DFT results

crystal & symmetry & case & functional & remark & result & measured \\
\hline
hcp Fe & P6_3/mmc & +2.25% (10-10) biaxial strain & GGA-PBE & doubtful & theoretical band gap 0.00 eV & unstrained Fe (phase not stated): band gap 0 eV (a metal, no gap) \\
tetragonal BaPbZr2O6 & P4/mmm & - & r²SCAN & - & shear modulus (Hill average) 90.74 GPa; Young's modulus (Hill average) 230.5 GPa; elastic constant C11 318.9 GPa; elastic constant C12 93.24 GPa; elastic constant C13 89.34 GPa & - \\
orthorhombic Ti2V4TaNbSi8 & Amm2 & uniaxially strained by -0.8% along [100] & GGA-PBEsol & - & lattice constant a 7.900 Å; lattice constant b 6.080 Å; lattice constant c 9.331 Å; density 5.914 g/cm³; mean distance to the nearest neighbour 2.554 Å; shortest distance from Ta to its first shell of neighbours 2.619 Å & - \\
In2Ga3P4As & Imm2 & -0.8% biaxial strain in the (010) plane & GGA-PBE & - & hole mass (harmonic mean over directions) 0.134 m_e; energy relative to the unstrained cell 1.438 meV/atom; mean in-plane stress, positive in tension -1.155 GPa & - \\
tetragonal Mg2HfSnO6 & P4/mmm & - & MACE-MPA-0 (machine-learned potential) & without LO-TO splitting & highest zone-center phonon 849 cm-1 & - \\
monoclinic TiGe2O6 & C2 & -3% (010) biaxial strain & GGA-PBE & - & longest distance from Ge to its first shell of neighbours 1.773 Å; strain normal to the (010) plane 1.325 % & - \\
rhombohedral ZnSnO3 & R32 & - & LDA & - & theoretical smallest direct gap 1.179 eV & ZnSnO3 (R-3): band gap 3.7 eV (powder, optical absorption) \\
monoclinic BiFeTa2O8 & Cm & uniaxially strained by +1% along [010] & GGA-PBEsol & - & magnetic moment 0.42 μB/atom & - \\
orthorhombic TiTaW2 & Pmmm & - & GGA-PBE & - & formation energy 0.00 eV/atom & - \\
Ga5AlP2As4 & R3 & - & GGA-PBEsol & - & electron effective mass 0.10 m_e & - \\
GeSi3O8 & P3 & - & LDA & - & theoretical band gap 4.58 eV & - \\
A15 V3Ge & Pm-3n & - & LDA & - & volume 12.7 Å³/atom & volume 13.48 Å³/atom (diffraction) \\
cubic Li3PbGaTe4 & P-43m & - & GGA-PBEsol & - & volume 30.5 Å³/atom & - \\
tetragonal CoRh4Al5 & P4/m & - & PET-OMat-S (machine-learned potential) & - & formation energy -0.98 eV/atom & - \\
SrPbF4 & R-3m & +1% biaxial strain in the (0001) plane & GGA-PBE & - & electron effective mass 0.62 m_e & - \\
Y2TaAsO8 & Cm & - & GGA-PBE & doubtful & hole mass (harmonic mean over directions) 3.201 m_e & - \\
cubic Co & Fm-3m & - & GGA-PBEsol & - & elastic Debye temperature 537.6 K & Debye temperature 410 K (cubic) \\
orthorhombic HgPbO3 & Cmcm & - & GGA-PBEsol & - & density 10.67 g/cm³; mean distance to the nearest neighbour 2.202 Å; lattice constant a 3.631 Å; lattice constant b 13.93 Å; lattice constant c 5.610 Å; mean distance from the Pb site to its 6 nearest neighbours 2.267 Å & - \\
cubic ScHg3C & Pm-3m & - & PET-OMat-S (machine-learned potential) & without LO-TO splitting & highest zone-center phonon 264 cm-1 & - \\
orthorhombic LiAgCl2 & Pmn2_1 & - & PBE0@PBE & - & theoretical band gap 4.68 eV & - \\
trigonal AlBN2 & P3m1 & 4 GPa & GGA-PBEsol & - & static dielectric constant 10.1 & - \\
hexagonal WMo3N4 & P6_3mc & +1% (0001) biaxial strain & r²SCAN & - & density of states within about 0.4 eV of the Fermi level 0.363 states/eV per atom; energy relative to the unstrained cell 3.767 meV/atom; mean in-plane stress, positive in tension 5.738 GPa & - \\
tetragonal ZrS2 & P4_2/nmc & - & GGA-PBEsol & - & theoretical band gap 0.71 eV & ZrS2 (C6, P-3m1): band gap 1.68 eV (indirect) \\
CH & P-3m1 & +4.5% shear strain between [11-20] and [1-100] & GW (G0W0@PBE) & - & theoretical band gap 5.51 eV & - \\